Calculated properties

ZrTi<sub>6</sub>N<sub>7</sub> in C2/m, monoclinic, -0.75% biaxial strain in the (001) plane
functional: DFT (PBEsol)
mean atomic volume: 9.6 Å3/atom

BaSr<sub>2</sub>Hf<sub>3</sub>O<sub>9</sub> in P-3m1, trigonal
functional: AM05
calculated minimum direct band gap: 3.809 eV

AgCd2FeTe4 in Cm, +1% biaxial strain in the (001) plane
functional: SevenNet-l3i5 (machine-learned potential)
mean atomic volume: 34.0 Å3/atom

ordered GeS<sub>0.5</sub>Se<sub>0.25</sub>Te<sub>0.25</sub> in Pm, monoclinic, +1% biaxial strain in the (001) plane
functional: DFT (LDA)
remark: doubtful
E(ε) − E(0): 1.495 meV per atom

Ta<sub>3</sub>Si<sub>5</sub>C<sub>8</sub> in P-4, tetragonal
functional: DFT (r2SCAN)
mean atomic volume: 11.8 Å3/atom

ordered Mg<sub>0.5</sub>Hg<sub>0.5</sub>S in P4/mmm, tetragonal
functional: DFT (PBE)
B<sub>0</sub>: 71 GPa

MgZnPI in P3m1, +0.8% biaxial strain in the (0001) plane
functional: DFT (PBEsol)
lowest optical phonon frequency at Γ (imaginary shown as negative): 59.49 cm^-1

ScAl<sub>3</sub>O<sub>6</sub> in R3, rhombohedral
functional: PBEsol0
calculated energy band gap: 7.89 eV

ordered Sn<sub>0.25</sub>Ge<sub>0.75</sub>S in Cmmm, orthorhombic
functional: DFT (PBEsol)
formation energy from the elements: -0.38 eV per atom

In<sub>2</sub>AlSb<sub>3</sub> in P3m1, trigonal
functional: DFT (LDA)
B<sub>0</sub>: 49 GPa

4H-GeC, -2% biaxial strain in the (0001) plane
functional: GFN1-xTB (tight binding)
average electron effective mass: 0.36 m₀

LaAlO<sub>3</sub> in P3m1, trigonal
functional: RPBE
formation energy from the elements: -2.64 eV per atom
lab value: La2Al2O6 (R-3c): formation enthalpy = -3588 kJ/mol (298 K)

InN in P6<sub>3</sub>/mmc, hexagonal
functional: PBE+D4
calculated energy band gap: 0.00 eV
lab value: InN (wurtzite, P63mc): band gap = 0.69 eV (0 K)

CoAs<sub>2</sub> in Pnnm, orthorhombic
functional: DFT (PBE)
mean atomic volume: 15.7 Å3/atom
lab value: CoAs2 (P21/c): volume = 15.42 Å³/atom (diffraction)

YScInN<sub>3</sub> in Imm2, orthorhombic
functional: DFT (PBE)
formation energy from the elements: -1.12 eV per atom

alpha′-Ag3In in Pm-3m
functional: rVV10
B<sub>0</sub>: 78 GPa

B2 MnZn in Pm-3m, cubic
functional: DFT (PBE)
DOS near E<sub>F</sub> (about ±0.4 eV): 0.610 states/eV per atom
VRH shear modulus G: 33.56 GPa
Hill-averaged Young's modulus: 90.31 GPa
largest atomic spin magnetic moment: 3.373 μ_B
Poisson's ratio (Hill): 0.345
lab value: Mn0.50Zn0.50 (alloy, β1, CsCl type, Pm-3m): ordered moment = 3.4 μB (for Mn, canted, total Mn moment, neutron diffraction)

Mg3S2Se in P3m1
functional: DFT (r2SCAN)
mean atomic volume: 23.8 Å3/atom

SnGeSeTe in R3m
functional: HSE06@PBE
calculated minimum direct band gap: 0.647 eV

La2NP in R-3m, -1.5% biaxial strain in the (0001) plane
functional: vdW-DF2
mean atomic volume: 24.0 Å3/atom

ScPb<sub>2</sub>NbO<sub>6</sub> in Pmm2, orthorhombic, +1.5% uniaxial strain along [010]
functional: DFT (PBEsol)
calculated energy band gap: 2.33 eV
lab value: unstrained ScPb2NbO6 (alloy, Pm-3m): band gap = 3.2 eV (optical absorption edge)

FeCoB<sub>2</sub> in Pmn2<sub>1</sub>, orthorhombic, -3% uniaxial strain along [010]
functional: DFT (PBEsol)
magnetization M: 0.25 Bohr magnetons per atom

HfSiO<sub>4</sub> in P-6m2, hexagonal, -4.5% biaxial strain in the (0001) plane
functional: r²SCAN+rVV10
hole effective mass m<sub>h</sub>* harmonically averaged over directions: 1.731 m₀
E(ε) − E(0): 40.76 meV per atom
mean in-plane normal stress in the tension-positive convention: -6.024 GPa

Ag<sub>4</sub>PdNiSn<sub>2</sub> in P-4m2, tetragonal, +4.5% shear strain between [001] and [110]
functional: DFT (PBEsol)
E(ε) − E(0): 6.106 meV per atom
σ<sub>shear</sub>: 2.491 GPa